Computed values

Q: What does r2SCAN+rVV10 give for silver iodide (P63mc) (remark: without LO-TO splitting)?
A: The highest-frequency Γ mode without LO–TO splitting is 135 cm⁻¹.

Task: estimate the DFT (r2SCAN) result for SrBiO2(NO3) (Cm) (remark: without LO-TO splitting).
Answer: highest-frequency Γ mode without LO–TO splitting 1430 cm⁻¹

Q: What does DFT (r2SCAN) give for AlSnO(BO3) (Pnma) (remark: without LO-TO splitting)?
A: The highest-frequency Γ mode without LO–TO splitting is 1378 cm⁻¹.

Q: What does DFT (r2SCAN) give for spinel cadmium chromium sulfide (Fd-3m) (remark: without LO-TO splitting)?
A: The highest-frequency Γ mode without LO–TO splitting is 387 cm⁻¹.
Measurements on CdCr2S4 (Fd-3m) find a highest zone-centre phonon of 396 cm⁻¹ (cubic spinel, single crystal, Raman scattering).

Task: estimate the DFT (r2SCAN) result for BaAl4As2O12 (I4/m) (remark: without LO-TO splitting).
Answer: highest-frequency Γ mode without LO–TO splitting 852 cm⁻¹

Task: estimate the DFT (r2SCAN) result for V3Zn2N (P4132) (remark: without LO-TO splitting).
Answer: highest-frequency Γ mode without LO–TO splitting 622 cm⁻¹

Task: estimate the r2SCAN+rVV10 result for Sb2TeS2 (R-3m) (remark: has imaginary modes; without LO-TO splitting).
Answer: highest-frequency Γ mode without LO–TO splitting 261 cm⁻¹

Task: estimate the r2SCAN+rVV10 result for SrSnSe3 (Pnma) (remark: without LO-TO splitting).
Answer: highest-frequency Γ mode without LO–TO splitting 227 cm⁻¹

Q: What does DFT (r2SCAN) give for AgCuHgSiS4 (I-4) (remark: without LO-TO splitting)?
A: The highest-frequency Γ mode without LO–TO splitting is 495 cm⁻¹.

Q: What does DFT (r2SCAN) give for Hf3Pd4Bi4 (I-42m) (remark: without LO-TO splitting)?
A: The highest-frequency Γ mode without LO–TO splitting is 182 cm⁻¹.

Task: estimate the DFT (r2SCAN) result for strontium orthogermanate (Pnma) (remark: has imaginary modes; without LO-TO splitting).
Answer: highest-frequency Γ mode without LO–TO splitting 812 cm⁻¹

Q: What does DFT (r2SCAN) give for LaFeSi2 (Cmcm) (remark: without LO-TO splitting)?
A: The highest-frequency Γ mode without LO–TO splitting is 382 cm⁻¹.

Q: What does r2SCAN+U give for SmMn(SeO3)2Cl (P-1) (remark: without LO-TO splitting)?
A: The highest-frequency Γ mode without LO–TO splitting is 861 cm⁻¹.

Q: What does DFT (r2SCAN) give for Ag2SiS3 (Cmc21) (remark: without LO-TO splitting)?
A: The highest-frequency Γ mode without LO–TO splitting is 570 cm⁻¹.

Q: What does r2SCAN+rVV10 give for PtN2Se2 (C2/m) (remark: without LO-TO splitting)?
A: The highest-frequency Γ mode without LO–TO splitting is 2396 cm⁻¹.

Q: What does DFT (r2SCAN) give for GaIrS (Pmn21) (remark: without LO-TO splitting)?
A: The highest-frequency Γ mode without LO–TO splitting is 419 cm⁻¹.

Q: What does r2SCAN+rVV10 give for CaYAsSe (R3m) (remark: without LO-TO splitting)?
A: The highest-frequency Γ mode without LO–TO splitting is 237 cm⁻¹.

Task: estimate the r2SCAN+U result for Sr3CaMnO6 (R-3c) (remark: without LO-TO splitting).
Answer: highest-frequency Γ mode without LO–TO splitting 582 cm⁻¹

Q: What does DFT (r2SCAN) give for Cu2C2N3H2Br2 (C2/c) (remark: without LO-TO splitting)?
A: The highest-frequency Γ mode without LO–TO splitting is 3278 cm⁻¹.

Q: What does r2SCAN+U give for BaFe4Sb2O12 (I4/m) (remark: without LO-TO splitting)?
A: The highest-frequency Γ mode without LO–TO splitting is 757 cm⁻¹.

Q: What does DFT (r2SCAN) give for K2H2Se (C2/c) (remark: has imaginary modes; without LO-TO splitting)?
A: The highest-frequency Γ mode without LO–TO splitting is 4239 cm⁻¹.

Task: estimate the r2SCAN+U+rVV10 result for HfVBr6 (P-31m) (remark: without LO-TO splitting).
Answer: highest-frequency Γ mode without LO–TO splitting 257 cm⁻¹

Task: estimate the r2SCAN+U result for tapiolite-(Mn) (manganese tantalate) (remark: without LO-TO splitting).
Answer: highest-frequency Γ mode without LO–TO splitting 882 cm⁻¹

Q: What does DFT (r2SCAN) give for La3WO6(BO3) (P63) (remark: without LO-TO splitting)?
A: The highest-frequency Γ mode without LO–TO splitting is 1286 cm⁻¹.

Q: What does DFT (r2SCAN) give for SrCrTeO6 (P-31c) (remark: without LO-TO splitting)?
A: The highest-frequency Γ mode without LO–TO splitting is 734 cm⁻¹.

Task: estimate the DFT (r2SCAN) result for K2FeP2S6 (P21/c) (remark: without LO-TO splitting).
Answer: highest-frequency Γ mode without LO–TO splitting 609 cm⁻¹

Q: What does r2SCAN+rVV10 give for RbAl(NH2)4 (P4/n) (remark: without LO-TO splitting)?
A: The highest-frequency Γ mode without LO–TO splitting is 3552 cm⁻¹.
Experiment gives it a highest zone-centre phonon of 3400 cm⁻¹ (infrared spectroscopy).

Task: estimate the DFT (r2SCAN) result for GaAl3P4 (P-43m) (remark: without LO-TO splitting).
Answer: highest-frequency Γ mode without LO–TO splitting 439 cm⁻¹

Q: What does DFT (r2SCAN) give for mercury(II) molybdate (C2/c) (remark: without LO-TO splitting)?
A: The highest-frequency Γ mode without LO–TO splitting is 932 cm⁻¹.

Task: estimate the DFT (r2SCAN) result for Y3Ga5HfO14 (P321) (remark: has imaginary modes; without LO-TO splitting).
Answer: highest-frequency Γ mode without LO–TO splitting 754 cm⁻¹

Task: estimate the DFT (r2SCAN) result for gamma-sodium molybdate (remark: without LO-TO splitting).
Answer: highest-frequency Γ mode without LO–TO splitting 918 cm⁻¹
Measurements on Na2MoO4 (cubic spinel, Fd-3m) find a highest zone-centre phonon of 888 cm⁻¹ (powder, 300 K, Raman spectroscopy).

Q: What does r2SCAN+rVV10 give for SrMo2O5(SeO3)2 (P-1) (remark: without LO-TO splitting)?
A: The highest-frequency Γ mode without LO–TO splitting is 987 cm⁻¹.